* CrMn2O6, antimony dopant on a chromium site (SbCr) in a sheet, 1 in every 4 substituted: DFT-PBE calculated widest gap near the Fermi level 0.517 eV, calculated gap between filled and empty levels 0.000 eV
* GaAl6P5As2 (R3m), Si substituting for As (next to 4 Al), 1 in 6: PBE+D3(BJ) calculated widest gap near the Fermi level 0.885 eV, calculated gap between filled and empty levels 0.000 eV
* monoclinic CsHSO4: PBE+D3(BJ) calculated widest gap near the Fermi level 5.761 eV, calculated gap between filled and empty levels 5.761 eV
* orthorhombic Ag2O3 (Fdd2): DFT-PBE calculated widest gap near the Fermi level 0.392 eV, calculated gap between filled and empty levels 0.392 eV
* orthorhombic NaPdPSe4 (Fmmm): DFT-PBEsol calculated widest gap near the Fermi level 0.716 eV, calculated gap between filled and empty levels 0.716 eV
* trigonal GeSi4C5 (P3m1): HSE06@PBE calculated widest gap near the Fermi level 2.496 eV, calculated gap between filled and empty levels 2.496 eV
* rhombohedral InGaN2 (R3m), neutral gallium-on-indium antisite (GaIn), supercell of 28 atoms: DFT-PBEsol calculated widest gap near the Fermi level 0.281 eV, calculated gap between filled and empty levels 0.281 eV [measured: In0.5Ga0.5N (alloy, wurtzite, P63mc): band gap 1.75 eV (film, 295 K, optical absorption)]
* wurtzite AlN (P63mc): mBJ calculated widest gap near the Fermi level 5.332 eV, calculated gap between filled and empty levels 5.332 eV [measured: band gap 6.2 eV (wurtzite, 300 K, direct)]
* trigonal B2AlN3 (P3m1), silicon dopant on a boron site (SiB) (site 2 of 4), with 6.25% silicon: DFT-PBEsol calculated widest gap near the Fermi level 3.103 eV, calculated gap between filled and empty levels 0.000 eV
* ReO3-type AlF3, neutral oxygen at an interstitial site (O_i), supercell of 32 atoms: DFT-PBE calculated widest gap near the Fermi level 3.673 eV, calculated gap between filled and empty levels 3.673 eV [measured: undoped AlF3 (R-3c): band gap 11.0 eV (approximate value)]
* Na2SiO3 (Cmc21), neutral O vacancy (4-fold site), 36-atom cell: HSE06@PBE calculated widest gap near the Fermi level 4.628 eV, calculated gap between filled and empty levels 4.628 eV
* tetragonal Hf3ZrO8 (I-42m), neutral native zirconium interstitial (Zr_i), supercell of 24 atoms: HSE06@PBE calculated widest gap near the Fermi level 3.096 eV, calculated gap between filled and empty levels 1.252 eV
* cubic Cu2O (Pn-3m), nitrogen dopant on an oxygen site (NO), with 25% nitrogen: DFT-PBEsol calculated widest gap near the Fermi level 0.846 eV, calculated gap between filled and empty levels 0.000 eV [measured: undoped Cu2O (Pn-3m): band gap 2.2 eV (direct)]
* triclinic Y2Bi2Se3Te3 (P1): hybrid DFT (HSE06) calculated widest gap near the Fermi level 1.315 eV, calculated gap between filled and empty levels 1.315 eV
* trigonal MoSeS (P-3m1), antimony dopant on a selenium site (SbSe) (site 1 of 2), with 8.33% antimony: PBE0 calculated widest gap near the Fermi level 0.526 eV, calculated gap between filled and empty levels 0.000 eV, net spin moment of the cell 1 μB, largest spin moment on one atom 0.181 μB [measured: MoSeS (P3m1): band gap 1.96 eV (film, 1 layer, 13 K, scanning tunnelling spectroscopy)]
* β-BiI, tellurium dopant on an iodine site (TeI) (site 1 of 2), with 12.5% tellurium: PBE+rVV10L calculated widest gap near the Fermi level 0.368 eV, calculated gap between filled and empty levels 0.000 eV [measured: BiI (C2/m): band gap 0.14 eV (ARPES on cleaved)]
* cubic Hg4Te3Se (P-43m), zinc dopant on a mercury site (ZnHg), 1 in every 16 substituted: PBE0 calculated widest gap near the Fermi level 0.958 eV, calculated gap between filled and empty levels 0.958 eV
* cubic Na3LiI4 (P-43m), neutral copper at an interstitial site (Cu_i), supercell of 32 atoms: hybrid DFT (HSE06) calculated widest gap near the Fermi level 3.067 eV, calculated gap between filled and empty levels 0.654 eV, net spin moment of the cell 1 μB, largest spin moment on one atom 0.207 μB
* La2Ti2SiO9 (C2/m), neutral Si interstitial, 28-atom cell: DFT-PBEsol calculated widest gap near the Fermi level 1.786 eV, calculated gap between filled and empty levels 0.000 eV
* GeSi5N8 (Pm), O substituting for N (site 6 of 8), 1 in 16: DFT (LDA) calculated widest gap near the Fermi level 3.369 eV, calculated gap between filled and empty levels 0.000 eV
* 2H-WSe2 (P63/mmc), neutral W interstitial, 24-atom cell: HSE06@PBE (remark: doubtful: the cells may differ in a second way, such as a distortion that only some of them made, so their differences needn't come from the stated change) calculated widest gap near the Fermi level 0.600 eV, calculated gap between filled and empty levels 0.600 eV [measured: undoped WSe2 (2H, P63/mmc): band gap 1.2 eV]
* BiSbSeTe2, neutral bismuth vacancy (VBi) in a sheet, supercell of 35 atoms: SCAN calculated widest gap near the Fermi level 0.646 eV, calculated gap between filled and empty levels 0.000 eV
* tetragonal Sr3Sc2Cu2O5S2 (I4/mmm), neutral copper vacancy (VCu), supercell of 28 atoms: DFT-PBEsol (remark: doubtful: the moment doesn't fit the electron count, so bands are partly filled on this k-mesh) calculated widest gap near the Fermi level 2.260 eV, calculated gap between filled and empty levels 0.000 eV [measured: undoped Sr3Sc2Cu2O5S2 (I4/mmm): optical gap 3.1 eV (at an unstated temperature)]
* orthorhombic HfTi3O8 (Cmmm), neutral oxygen vacancy (VO) (site 1 of 3), supercell of 24 atoms: DFT-PBEsol calculated widest gap near the Fermi level 2.521 eV, calculated gap between filled and empty levels 0.000 eV